First-principles data

When NiAuIn4 (P4/mmm) is calculated with HSE06, the volume per atom is 21.5 Å^3/atom.
When SiO$_2$ (No. 4) (under 16 GPa) is calculated with SCAN+rVV10, the volume per atom is 10.6 Å^3/atom. Measurements on SiO2 (P3121) at ambient pressure find a volume of 12.58 Å³/atom (diffraction).
When yellow HgI$_2$ (No. 36) (under 2 GPa) is calculated with HSE06+D3, the volume per atom is 35.7 Å^3/atom. In experiments on HgI2 (Cmc21) at ambient pressure, the volume is 40.75 Å³/atom (diffraction).
We ran GFN1-xTB (tight binding) on zinc-blende GaN (F-43m) (at 12 GPa) and found that its volume per atom is 11.7 Å^3/atom. Experiment gives GaN (P63mc) at ambient pressure a volume of 11.52 Å³/atom (diffraction).
We ran r2SCAN on AcSBr (No. 129) and found that its volume per atom is 32.1 Å^3/atom.
When PtSi (No. 12) is calculated with r2SCAN, the volume per atom is 16.2 Å^3/atom. As measured, PtSi (Pnma) has a volume of 14.95 Å³/atom (diffraction).
We ran rSCAN on AgI$_3$ (No. 166) and found that its volume per atom is 40.1 Å^3/atom.
We ran GFN1-xTB (tight binding) on SnSi7 (R3) (+1.5% biaxial strain in the (0001) plane) and found that its volume per atom is 20.9 Å^3/atom.
When TaNi$_2$Ga (No. 123) is calculated with r²SCAN+rVV10, the volume per atom is 12.8 Å^3/atom. Measurements on TaNi2Ga (Fm-3m) find a volume of 13.05 Å³/atom (diffraction).
When cubic BAs (No. 216) (under 12 GPa) is calculated with PET-OMAD-S (machine-learned potential), the volume per atom is 12.6 Å^3/atom. When BAs (F-43m) at ambient pressure is measured, the volume is 13.63 Å³/atom (diffraction).
We ran MACE-MPA-0 (machine-learned potential) on rhombohedral BiFeO$_3$ ((0001) in-plane biaxial strain of -2%) and found that its volume per atom is 12.8 Å^3/atom. Experiment gives unstrained BiFeO3 (R3c) a volume of 12.48 Å³/atom (diffraction).
When Zr$_2$AuCu (No. 123) is calculated with AM05, the volume per atom is 18.0 Å^3/atom.
We ran r2SCAN on zincblende MgS and found that its volume per atom is 22.7 Å^3/atom. Experiment gives MgS (Fm-3m) a volume of 17.61 Å³/atom (diffraction).
When AcGaF6 (R-3m) (at 16 GPa) is calculated with PBEsol, the volume per atom is 11.3 Å^3/atom.
When Cd$_2$HgZnS$_4$ (No. 160) (+2% [1-100] uniaxial strain) is calculated with PBEsol, the volume per atom is 23.6 Å^3/atom.
When RaMgPH (No. 156) ((0001) in-plane biaxial strain of -0.5%) is calculated with r2SCAN, the volume per atom is 22.8 Å^3/atom.